{"formula": "Ni4Cu2InGa", "sg": "I4/mmm", "xc": "PET-OMat-S (machine-learned potential)", "formation energy [eV/atom]": -0.14}
{"formula": "Pt16BiSb", "sg": "C2/m", "xc": "HSE06", "formation energy [eV/atom]": -0.12}
{"formula": "andalusite (Al2SiO5)", "xc": "SevenNet-0+D3(BJ) (machine-learned potential)", "formation energy [eV/atom]": -3.02, "measured": "formation enthalpy = -2592 kJ/mol, or -3.358 eV/atom (298 K, NIST-JANAF thermochemical tables)"}
{"formula": "NbTi3Se6Te2", "sg": "P3m1", "xc": "rev-vdW-DF2", "formation energy [eV/atom]": -0.88}
{"formula": "MgSc2O4", "sg": "Cmce", "xc": "mBEEF", "remark": "doubtful: it includes the strain energy of another functional's geometry", "formation energy [eV/atom]": -3.36}
{"formula": "Ga6AlSb3As4", "sg": "Imm2", "xc": "r²SCAN", "formation energy [eV/atom]": -0.35}
{"formula": "MnFe5Ga6", "sg": "Immm", "xc": "HSE06", "remark": "not the ground state; doubtful: it includes the strain energy of another functional's geometry", "formation energy [eV/atom]": -0.01}
{"formula": "LaSc4Ga5", "sg": "P4/mmm", "xc": "HSE06", "remark": "doubtful: it includes the strain energy of another functional's geometry", "formation energy [eV/atom]": -0.63}
{"formula": "CaLu2O4", "sg": "Fd-3m", "xc": "PBEsol", "formation energy [eV/atom]": -3.44}
{"formula": "Zr2In2C", "sg": "R-3m", "xc": "AM05", "remark": "doubtful: it includes the strain energy of another functional's geometry", "formation energy [eV/atom]": -0.58}
{"formula": "AlGaO3", "sg": "C2/c", "xc": "HSE06", "formation energy [eV/atom]": -2.60}
{"formula": "Sc2TaMn", "sg": "Imm2", "xc": "r²SCAN+rVV10", "formation energy [eV/atom]": 0.12}
{"formula": "Ta11Mn", "sg": "Cmmm", "xc": "MACE-MPA-0 (machine-learned potential)", "formation energy [eV/atom]": -0.01}
{"formula": "TaVS2Se2", "sg": "R3m", "xc": "rev-vdW-DF2", "formation energy [eV/atom]": -0.93}
{"formula": "Co7Sn", "sg": "Fm-3m", "xc": "PBEsol", "formation energy [eV/atom]": 0.14}
{"formula": "triiron silicide", "sg": "Fm-3m", "xc": "HSE06", "formation energy [eV/atom]": -0.11, "measured": "formation enthalpy = -103 kJ/mol, or -0.267 eV per atom (at 298 K, by metal solution calorimetry)"}